MgBe2N2 (space group P-3m1), (10-11) surface, 13.6 Å film; r²SCAN; theoretical band gap: 3.17 eV
Co5Pt6Ni (space group Immm); r²SCAN; theoretical band gap: 0.00 eV
CaPtSi (space group Pnma), (010) surface, 8.7 Å film; HSE; theoretical band gap: 0.00 eV
PdZnF6(11-20) surface (space group R-3, rhombohedral), 10.0 Å thick layer; HSE; theoretical band gap: 3.00 eV
HfSeTe (space group P21/m, monoclinic); HSEsol; theoretical band gap: 0.23 eV
LiNbO2 (space group R3m); TASK; theoretical band gap: 2.04 eV
Ca5LaN4 (space group C2/m), (010) surface, 7.2 Å film; vdW-DF3-opt1; theoretical band gap: 0.00 eV
AuIn(10-10) surface (space group P63/mmc, hexagonal), 11.2 Å thick layer; LDA; theoretical band gap: 0.00 eV [experimental value: bulk AuIn (phase not stated): band gap 0 eV (a metal, no gap)]
V8Mo (space group I4/mmm, tetragonal); r2SCAN+SOC; theoretical band gap: 0.00 eV
Sr2O5I (space group C2), (001) surface, 11.3 Å film; r²SCAN; theoretical band gap: 0.00 eV
IrRh2Pt12 (space group I4/m); vdW-DF; theoretical band gap: 0.00 eV
FePt2Mn (space group Cmmm); PBEsol+DMFT; theoretical band gap: 0.00 eV
KAlTi2O6 (space group C2/c), (100) surface, 8.4 Å film; HSE; theoretical band gap: 2.41 eV
ZrMo3C2N2 (space group C2/m), (010) surface, 5.9 Å film; r²SCAN; theoretical band gap: 0.00 eV
MnPd4(110) surface (space group I4/m, tetragonal), 4.3 Å thick layer; N12 (remark: not the ground state); theoretical band gap: 0.00 eV
MoCo (space group Pmma, orthorhombic); GGA-PBEsol; theoretical band gap: 0.00 eV
LiNi2Si, (110)-oriented film, approximately 10 Å thick, with Mg on the outermost Li sites; HSE; theoretical band gap: 0.00 eV
LuSeO3F (space group P21/m), (010) surface, 3.4 Å film; HSE; theoretical band gap: 5.09 eV
Mg2HgZn2Se5(11-20) surface (space group R3m, rhombohedral), 4.1 Å thick layer; HSE; theoretical band gap: 3.05 eV
Sn4CdHgSe2Te4 (space group C2, monoclinic); OFR2; theoretical band gap: 0.00 eV
delafossite ScCuO2 (space group R-3m), (11-20) surface, 4.8 Å film; HSE; theoretical band gap: 3.30 eV [experimental value: bulk ScCuO2 (3-layer polytype, R-3m): optical gap 3.88 eV (powder, UV-vis absorption spectra)]
rock-salt potassium bromide; r²SCAN; theoretical band gap: 5.07 eV [experimental value: band gap 7.5 eV]
V2WRh(110) surface (space group P4/mmm, tetragonal), 6.4 Å thick layer; GGA-PBEsol; theoretical band gap: 0.00 eV
In4GaPAs4(010) surface (space group Cm, monoclinic), 4.2 Å thick layer; r2SCAN+rVV10; theoretical band gap: 1.85 eV
Mg3NiIn3Ge2 (space group P-62m), (10-10) surface, 6.3 Å film; HSE; theoretical band gap: 0.00 eV
Fe4PtNi (space group Pmmm), (110) surface, 4.2 Å film; HSE; theoretical band gap: 0.00 eV
Cr2AlC (chromium aluminum carbide) (space group R-3m, rhombohedral); HSE; theoretical band gap: 0.00 eV [experimental value: Cr2AlC (MAX phase): band gap 0 eV (metallic, no gap)]
NaSmSe2 (space group R-3m), (11-20) surface, 6.3 Å film; GGA-PBEsol; theoretical band gap: 0.00 eV
MgSc4Zr (space group P4/mmm); GGA-PBEsol; theoretical band gap: 0.00 eV
Ba2PdPH(010) surface (space group P21/m, monoclinic), 4.4 Å thick layer; HSE; theoretical band gap: 1.99 eV
Ga5Al7(100) surface (space group C2/m, monoclinic), 19.7 Å thick layer; HSE03; theoretical band gap: 0.00 eV
MgHf2Zr(110) surface (space group P4mm, tetragonal), 6.6 Å thick layer; HSE; theoretical band gap: 0.00 eV